Compound  Symmetry  System  Theory  Remark  Result  experimental value
Ruddlesden–Popper K₂SrTa₂O₇  -  neutral oxygen monovacancy (VO) (site 1 of 3), 24-atom host supercell  M06-SX  -  calculated largest energy gap near the Fermi level 3.546 eV; calculated E_LUMO − E_HOMO 0.000 eV  undoped K2SrTa2O7 (I4/mmm): band gap 3.8 eV (powder, diffuse reflectance)
half-Heusler ScNiBi  -  antimony-for-bismuth substitution (SbBi), 1/8 substitution  HSE06  -  calculated largest energy gap near the Fermi level 0.290 eV; calculated E_LUMO − E_HOMO 0.290 eV  -
BaWN₃  #1  -  DSH  -  calculated largest energy gap near the Fermi level 2.034 eV; calculated E_LUMO − E_HOMO 2.034 eV  -
K₂CdPbO₄  #10  neutral lead monovacancy (VPb), 32-atom host supercell  MS0  -  calculated largest energy gap near the Fermi level 0.945 eV; calculated E_LUMO − E_HOMO 0.050 eV  -
WSSe  #187  -  LDA  -  calculated largest energy gap near the Fermi level 0.726 eV; calculated E_LUMO − E_HOMO 0.726 eV  WSSe (P3m1): optical gap 1.9 eV (film, 1 layer, 0 K, photoluminescence)
K₂HgSiTe₄  #121  gallium-for-mercury substitution (GaHg), 1/4 substitution  SCAN  -  calculated largest energy gap near the Fermi level 0.841 eV; calculated E_LUMO − E_HOMO 0.000 eV  -
Lu2Si2O7  C2/m  Se substituting for Si, 1 in 6  HSE06  -  calculated largest energy gap near the Fermi level 5.433 eV; calculated E_LUMO − E_HOMO 5.433 eV  undoped Lu2Si2O7 (C2/m): optical gap 7.15 eV (10 K, exciton peak in synchrotron VUV luminescence excitation)
chalcopyrite zinc silicon phosphide  #122  manganese-for-silicon substitution (MnSi), 1/10 substitution  r2SCAN  -  calculated largest energy gap near the Fermi level 0.699 eV; calculated E_LUMO − E_HOMO 0.000 eV  undoped ZnSiP2 (chalcopyrite, I-42d): band gap 2.07 eV (pseudodirect)
NbVO₅  #62  ruthenium-for-vanadium substitution (Ru_V), 1/4 substitution  HSE06  -  calculated largest energy gap near the Fermi level 0.827 eV; calculated E_LUMO − E_HOMO 0.000 eV; total spin magnetic moment of the cell 1 μ_B; largest atomic spin magnetic moment 0.578 μ_B  -
Mg3BN3 (magnesium boron nitride)  P4/mmm, tetragonal  Zn dopant on a B site, 1 in 8  r2SCAN  doubtful  calculated largest energy gap near the Fermi level 1.050 eV  -
MoIn₂SbO₈  #65  -  optPBE-vdW  not the ground state; doubtful  calculated largest energy gap near the Fermi level 0.328 eV  -
Sc₅GaN₆  #47  neutral scandium monovacancy (VSc) (site 1 of 3), 48-atom host supercell  r²SCAN+D3(BJ)-ATM  doubtful: the moment doesn't fit the electron count, so bands are partly filled on this k-mesh  calculated largest energy gap near the Fermi level 0.973 eV; calculated E_LUMO − E_HOMO 0.000 eV  -
Ti₂Sn₃S₄Se₆  #1  -  HSE06+D3(BJ)  -  calculated largest energy gap near the Fermi level 0.786 eV; calculated E_LUMO − E_HOMO 0.786 eV  -
Ga₃Al₄P₆As  #160  -  PBEsol  -  calculated largest energy gap near the Fermi level 1.024 eV; calculated E_LUMO − E_HOMO 1.024 eV  -
spinel magnesium scandium selenide  -  -  PBEsol  -  calculated largest energy gap near the Fermi level 0.993 eV; calculated E_LUMO − E_HOMO 0.993 eV  band gap 2.3 eV (powder, optical absorption)
MgMnCr₄Se₈  #119  cobalt-for-chromium substitution (CoCr), 1/8 substitution  SCAN+rVV10  -  calculated largest energy gap near the Fermi level 0.430 eV; calculated E_LUMO − E_HOMO 0.430 eV  -